{"formula": "ZrCrSi", "sg": "Pnma, #62", "case": "spin polarization neglected", "xc": "r²SCAN", "enthalpy of formation [eV/atom]": -0.5}
{"formula": "Ag16HfSi7S24", "sg": "P1", "xc": "r2SCANh", "enthalpy of formation [eV/atom]": -0.5}
{"formula": "Hg15Cd16CoO16Se16", "sg": "P1, #1", "xc": "r²SCAN", "enthalpy of formation [eV/atom]": -0.6}
{"formula": "ScRuAl", "sg": "I4mm, #107", "xc": "r²SCAN", "enthalpy of formation [eV/atom]": -0.7}
{"formula": "KAu2Bi4", "sg": "P42/mnm, #136", "xc": "r2SCAN+rVV10", "enthalpy of formation [eV/atom]": -0.1}
{"formula": "orthorhombic YVO3", "xc": "r²SCAN", "enthalpy of formation [eV/atom]": -3.3}
{"formula": "cryolite-type sodium hexafluorochromate(III)", "xc": "r2SCAN+U", "enthalpy of formation [eV/atom]": -3.1}
{"formula": "ilmenite sodium antimonate", "sg": "R-3, #148", "xc": "r²SCAN", "enthalpy of formation [eV/atom]": -1.8}
{"formula": "Gd4Te7", "sg": "P2", "xc": "r²SCAN", "enthalpy of formation [eV/atom]": -1.5}
{"formula": "DySbTe3", "sg": "R3m", "xc": "r2SCAN+rVV10", "enthalpy of formation [eV/atom]": -0.9}
{"formula": "Zr3NbN4", "sg": "Pm-3m", "xc": "r²SCAN", "enthalpy of formation [eV/atom]": -1.7}
{"formula": "NaLaSn", "sg": "P63/mmc, #194", "xc": "r2SCANh", "enthalpy of formation [eV/atom]": -0.7}
{"formula": "Mg2InSbN4", "sg": "Pmn21, #31", "xc": "r²SCAN", "enthalpy of formation [eV/atom]": -0.4}
{"formula": "NiCoO3", "sg": "R-3, #148", "xc": "r²SCAN", "enthalpy of formation [eV/atom]": -1.2}
{"formula": "ordered Mg0.75Cd0.25S", "sg": "P-43m, #215", "xc": "HSE", "enthalpy of formation [eV/atom]": -1.4}
{"formula": "B11 TiCu", "xc": "r2SCAN+rVV10", "enthalpy of formation [eV/atom]": -0.1, "observed": "formation enthalpy -22.25 kJ/mol (calorimetry)"}
{"formula": "In2O2(TeO3)", "sg": "P21/c, #14", "xc": "r²SCAN", "enthalpy of formation [eV/atom]": -1.6}
{"formula": "GeSiSe3", "sg": "P21/c", "xc": "r2SCAN+D4", "enthalpy of formation [eV/atom]": -0.4}
{"formula": "CaAl2S4", "sg": "Imma", "xc": "r²SCAN", "enthalpy of formation [eV/atom]": -1.5}
{"formula": "Zn2GeTe4", "sg": "I-4", "xc": "HSE06+D3", "enthalpy of formation [eV/atom]": -0.3}
{"formula": "A15 Mo3Ge", "sg": "Pm-3n", "xc": "r²SCAN", "enthalpy of formation [eV/atom]": -0.2, "observed": "formation enthalpy -21 kJ/mol"}
{"formula": "Pt2Ge", "sg": "I4/mmm, #139", "xc": "r²SCAN", "enthalpy of formation [eV/atom]": -0.4}
{"formula": "CuBe2GaS4", "sg": "I-42m, #121", "xc": "r2SCAN+rVV10", "enthalpy of formation [eV/atom]": -0.9}
{"formula": "Ir3Se8", "sg": "R-3", "xc": "r2SCAN+rVV10", "enthalpy of formation [eV/atom]": -0.4}